* MAX-phase Mo2GaC: PBEsol volume 13.0 Å^3/atom
* hexagonal close-packed Ta: PET-MAD-S 1.6 (machine-learned potential) volume 18.5 Å^3/atom; vs lab value: Ta (P-421m): volume 18.34 Å³/atom (diffraction)
* MgCdAlGa3Se8 in R3m, #160: LDA volume 22.4 Å^3/atom
* KYS2 in R-3m, #166, biaxial ε_∥ = +1.5%, (0001) plane: PBE volume 26.7 Å^3/atom; vs lab value: unstrained KYS2 (R-3m): volume 25.54 Å³/atom (293 K, diffraction)